Compound  Space group  Case  Functional  Remark  Result  experiment
Ti2CN  P4/mmm  ε_biax = +3% in the (001) plane  PW91  -  density of states at the Fermi level 0.335 states/eV per atom; mean Fermi velocity 5.801 10⁵ m/s  -
MnCoPd3Ni3  P-4m2  (100) plane strained biaxially by +3%, remaining dimensions unchanged  GGA-PBEsol  -  mean distance to the nearest neighbour 2.621 Å; shortest distance from Mn to its first shell of neighbours 2.623 Å; longest distance from Mn to its first shell of neighbours 2.673 Å  -
NaMo6Se8  R-3  +3% biaxial strain in the (10-10) plane  MACE-MPA-0 (machine-learned potential)  -  energy relative to the unstrained cell 7.842 meV/atom; mean in-plane stress, positive in tension 1.832 GPa  -
TaWSe4  P-3m1  uniaxial strain ∥ [1-100]: +1.6%, transverse dimensions constant  PBE+D3(BJ)  -  density of states within about 0.4 eV of the Fermi level 0.351 states/eV per atom; energy relative to the unstrained cell 2.743 meV/atom; uniaxial stress, positive in tension 2.716 GPa  -
ordered Sc0.5Al0.5N  P4/mmm  ε_biax = +1.2% in the (100) plane  HSE06 hybrid DFT  -  theoretical smallest direct gap 1.791 eV  -
trimagnesium diphosphide (Mg3P2)  P-3m1  -  r2SCAN+D3(BJ)  -  theoretical band gap 1.59 eV  Mg3P2 (Ia-3): band gap 1.6 eV (approximate value)
CaZrPd2Pb  Cmmm  at p = 2 GPa  r2SCAN+rVV10  doubtful: the k-mesh, or the interpolation on it, may be too coarse  density of states within about 0.2 eV of the Fermi level 0.469 states/eV per atom  -
Hg2CrO4  I4/mmm  -  GGA-PBE  doubtful  largest spin moment on one atom 0.845 μB  -
HgBiS2  P3m1  at the lattice parameters of InBiS2  GGA-PBEsol  -  density of states within about 0.2 eV of the Fermi level 0.576 states/eV per atom; mean Fermi velocity 2.706 10⁵ m/s  -
ordered Hf0.75Ti0.25O2  P4/mmm  at the lattice parameters of Hf3ZrO8  GGA-PBE  -  theoretical smallest direct gap 1.373 eV  -
PtAg4  Immm  -  GGA-PBEsol  without LO-TO splitting  top optical phonon 175 cm⁻¹  -
Sr2HfZrO6  Pmm2  -  GGA-PBEsol  -  volume 14.0 Å³ per atom  -
CaPt2Cd  Fm-3m  -  GGA-PBEsol  doubtful: the cell is unstable against strain in DFT  elastic constant C11 73.75 GPa; elastic constant C12 134.3 GPa; elastic constant C44 62.82 GPa  -
TiPtSi  Pnma  +1.6% biaxial strain in the (001) plane  GGA-PBE  -  longest distance from Ti to its first shell of neighbours 3.418 Å; strain normal to the (001) plane -1.105 %  -
ordered LiTa0.5Nb0.5O3  R-3  +4.5% shear, axes [11-20] and [1-100]  HSE06@PBE  -  theoretical band gap 4.68 eV  -
BaYMn2O5  P4/mmm  ferromagnetic  GGA-PBEsol  -  density of states within about 0.2 eV of the Fermi level 0.288 states/eV per atom; spin polarisation near the Fermi level 9.03 %; largest spin moment on one atom 3.546 μB  BaYMn2O5 (P4/nmm): ordered moment 3.91 μB (for Mn, powder neutron diffraction)
alpha-Ti  P63/mmc  -  GGA-PBE  without LO-TO splitting  top optical phonon 180 cm⁻¹  -
niobium(IV) oxide (NbO2)  -  2D form  r2SCAN meta-GGA  -  work function 7.15 eV  -
ordered AlSe0.5S0.5  -  2D form  PBEsol+SOC  -  electron affinity 4.08 eV  -
w-boron nitride  -  -  r2SCAN meta-GGA  -  elastic Debye temperature 1940 K  Debye temperature 1400 K (wurtzite, 300 K)
NbMoAs2  P-6m2  +1.2% shear, axes [1-100] and [11-20]  GGA-PBE  -  theoretical band gap 0.00 eV  -
CdSiCS  P3m1  uniaxially strained by -0.5% along [0001]  HSE06 hybrid DFT  -  theoretical band gap 1.61 eV  -
Zr2TiNiSi4  Pm  -  r2SCAN meta-GGA  -  volume 15.4 Å³ per atom  -
ordered InP0.6As0.4  R3m  ε_biax = +2.4% in the (0001) plane  GGA-PBEsol  -  volume 27.4 Å³ per atom  -